Simulation summary

We ran MACE-MPA-0 (machine-learned potential) on trigonal GaIn2Na3O6 (P-31m) (+2% uniaxial deformation along [0001], cell otherwise fixed) and found that its strain energy is 2.927 meV/atom and its σ (uniaxial, tension positive) is 3.688 GPa.

When rhombohedral As2CaGa2O7 (R32) is calculated with DFT (r2SCAN) (remark: without LO-TO splitting), the highest-frequency Γ mode without LO–TO splitting is 951 cm⁻¹.

We ran DFT (PBEsol) on tetragonal Fe4Re (I4/mmm) and found that its DOS near EF (about ±0.2 eV) is 0.779 states/eV per atom, its spin polarization near EF is 1.71 %, its Voigt–Reuss–Hill shear modulus is 106.5 GPa, its Young's modulus (Voigt–Reuss–Hill average) is 278.5 GPa, its c11 is 320.1 GPa and its c12 is 179.4 GPa.

When rhombohedral Hg4Mg3S5Se2 (R3m) is calculated with MACE-MPA-0 (machine-learned potential), the compression modulus is 48 GPa.

We ran DFT (PBEsol) on rhombohedral N2VZn (R-3m) and found that its c13 is 164.8 GPa, its c33 is 413.4 GPa, its c44 is 39.89 GPa, its isotropically averaged Drude plasma energy is 4.150 eV, its Drude ħω_p (ab-plane component) is 4.938 eV and its unscreened plasma frequency along c is 1.699 eV.

We ran DFT (r2SCAN) on orthorhombic AsBiSr3 (Pmmn) and found that its hole eff. mass (directional harmonic avg.) is 0.811 m0.

We ran DFT (LDA) on monoclinic Se4TiZr (P2/m) and found that its volume per atom is 22 A^3/atom. As measured, it has a volume of 23.13 Å³/atom (diffraction).

We ran vdW-DF3-opt1 on orthorhombic Br3ClCs2Pd (Amm2) and found that its hole eff. mass (directional harmonic avg.) is 3.171 m0.